Simulation summary

| formula | space group | system | functional | remark | result | experiment |
|---|---|---|---|---|---|---|
| Fe7Ge4 | P-6m2 | - | PBE | - | average volume per atom 12.9 A^3/atom | - |
| cubic barium metatitanate | - | - | PBE+U | - | calculated direct gap E_g,dir 2.220 eV | band gap 3.41 eV (thermal gap from high-temperature equilibrium conductivity (above 600 C), conductivity minimum vs PO2) |
| PtCu3 | P4/mmm | - | PBEsol | - | ΔE_f -0.07 eV atom⁻¹ | PtCu3 (Pm-3m): formation enthalpy -43.19 kJ/mol (powder, direct synthesis calorimetry) |
| HfTi2SiO8 | Pmmm | under 7.5 GPa pressure | PBE | - | calculated direct gap E_g,dir 1.337 eV | - |
| ZrNiGe2 | Pmn21 | -2% equibiaxial strain in (010) | MACE-MPA-0 (machine-learned potential) | - | average volume per atom 16.1 A^3/atom | - |
| Sb (elemental antimony) | Pm-3m | - | r²SCAN | - | D(E) averaged from about 0.4 eV below to about 0.4 eV above E_F 0.495 states/eV per atom | - |
| Sn4S3Se5 | Cm | +1% biaxial strain in the (100) plane | LDA | - | average volume per atom 23.7 A^3/atom | - |
| SnBr2 (tin dibromide) | Pnma | - | r2SCAN+rVV10 | - | ΔE_f -1.03 eV atom⁻¹ | formation enthalpy -63.6 kcal/mol (single crystal, 298 K) |
| Ga2SeS | - | sheet | PBE | - | lowest optical-branch frequency at the BZ center (negative for an imaginary mode) 98.16 cm^-1 | - |
| Si5GeP8 | Cc | - | LAK | - | direction-averaged hole mass m_h (harmonic mean) 1.817 m_0 | - |
| WSSe | - | sheet, +1% biaxial strain in its plane | PBE | - | E_strained − E_unstrained 2.724 meV per atom; average in-plane stress (tensile positive) 1.529 N/m | - |
| AuAlGa | F-43m | - | LDA | - | B_0 115 GPa | - |
| Ge2CO6 | C222 | under 7.5 GPa pressure | PBE | - | calculated direct gap E_g,dir 3.576 eV | - |
| α-titanium nitride bromide | Pmmn | - | PBE+D3(BJ) | - | d_max from N to its first coordination shell 2.006 Å | - |
| RhCoAs | Pnma | - | r²SCAN | - | D(E) averaged from about 0.4 eV below to about 0.4 eV above E_F 0.618 states/eV per atom; spin polarisation of the electronic states near the Fermi level -48.31 %; maximum spin magnetic moment on a single atom 0.857 Bohr magnetons | - |
| InBSF4 | F-43m | - | PBEsol | - | ρ 4.448 g cm⁻³; mean nearest-neighbor separation 1.839 Å; a-axis lattice constant 7.040 Å; avg. NN distance at the S site (20 neighbors) 2.960 Å | - |
| MoReSe4 | P-6m2 | - | rVV10 | - | magnetic moment 0.10 μ_B/atom | - |
| Co3IrSi4 | R3 | - | r²SCAN | - | ρ 8.823 g cm⁻³; mean nearest-neighbor separation 2.324 Å; a-axis lattice constant 6.343 Å; c-axis lattice parameter 7.800 Å; avg. NN distance at the Ir site (13 neighbors) 2.600 Å | - |
| LaMnGa2 | P4/mmm | +2.4% biaxial strain in the (001) plane, other dimensions held | MACE-MPA-0 (machine-learned potential) | - | E_strained − E_unstrained 9.532 meV per atom; mean biaxial stress (tension positive) 2.962 GPa | - |
| Mo6PbSe4S4 | P-1 | (001) plane strained biaxially by +1%, remaining dimensions unchanged | GFN1-xTB (tight binding) | doubtful: the average over energy may be far from the value at the Fermi level itself, and can even change the other way | D(E) averaged from about 0.4 eV below to about 0.4 eV above E_F 0.639 states/eV per atom | - |
| WMoAl10 | P312 | - | EAM (force field) | - | G_H 20.85 GPa; Young's modulus E in the Hill approximation 56.83 GPa; elastic constant C11 107.1 GPa; elastic constant C12 60.72 GPa; elastic constant C13 45.20 GPa; elastic constant C33 107.1 GPa | - |
| Cd4SeTe3 | R3m | - | PBE | - | average volume per atom 34.6 A^3/atom | - |
| FeRu3PtNi3 | P-4m2 | - | r²SCAN | - | D(E) averaged from about 0.2 eV below to about 0.2 eV above E_F 1.022 states/eV per atom; spin polarisation of the electronic states near the Fermi level -12.09 %; maximum spin magnetic moment on a single atom 2.871 Bohr magnetons | - |
| Ti2C (dititanium carbide) | Fd-3m | - | LDA | - | D(E) averaged from about 0.4 eV below to about 0.4 eV above E_F 0.518 states/eV per atom | - |